Formula & Symmetry & System & Method & Remark & Result & measured \\
\hline
LaSeF & P-6m2 & - & PBEsol & - & calculated band gap 1.18 eV & LaSeF (P4/nmm): band gap = 2.2 eV \\
Li2BaTiO4 & I-42m & +0.75% [001] uniaxial strain & r²SCAN & - & mean transverse strain -0.180 % & - \\
tetragonal SrHfO3 & I4/mcm & (110) biaxial strain, ε = -1.5% & r²SCAN & - & volume 13.4 Å³ per atom & - \\
Mn3CdTe4 & P-43m & - & r²SCAN & not the ground state & formation energy -0.56 eV per atom & - \\
InBNP & P3m1 & at 5 GPa & MS1 & - & calculated band gap 0.22 eV & - \\
BeMgZn2Te4 & P-42m & - & PBEsol & - & lowest optical phonon at the zone centre (negative if imaginary) 52.78 cm⁻¹ & - \\
MgMn3STe3 & Amm2 & - & PBEsol & not the ground state & bulk modulus 45 GPa & - \\
InGaAl2N3As & Pm & - & PBEsol & - & formation energy -0.38 eV per atom & - \\
CsNa2Bi & Pmmn & -1.5% [010] uniaxial strain & r²SCAN & - & lowest optical phonon at the zone centre (negative if imaginary) 36.59 cm⁻¹ & - \\
Nb6AlGa & Pm-3 & - & PET-OMat-S (machine-learned potential) & - & volume 17.6 Å³ per atom & - \\
NaTe & P6_3/mmc & - & LDA & - & formation energy -0.70 eV per atom & NaTe (phase not stated): formation enthalpy = -173.3 kJ/mol \\
V2CoC & R3m & on the lattice of V2IrC & r²SCAN & doubtful & mean distance to the nearest neighbour 2.156 Å; mean distance from the Co site to its 12 nearest neighbours 2.752 Å & - \\
Si7C & Amm2 & under +3.38% shear between [100] and [001] & PBEsol & - & density of states within about 0.2 eV of the Fermi level 0.118 states/eV per atom; energy relative to the unstrained cell 4.547 meV/atom; shear stress 2.483 GPa & - \\
Hg3SSeTe & P3m1 & - & HSE06 & - & calculated band gap 0.00 eV & - \\
Fr2ZnF5 & P4/mmm & +1% [110] uniaxial strain & PBEsol & - & volume 22.3 Å³ per atom & - \\
In5P2As3 & I-4m2 & - & HSE06 & - & formation energy -0.35 eV per atom & - \\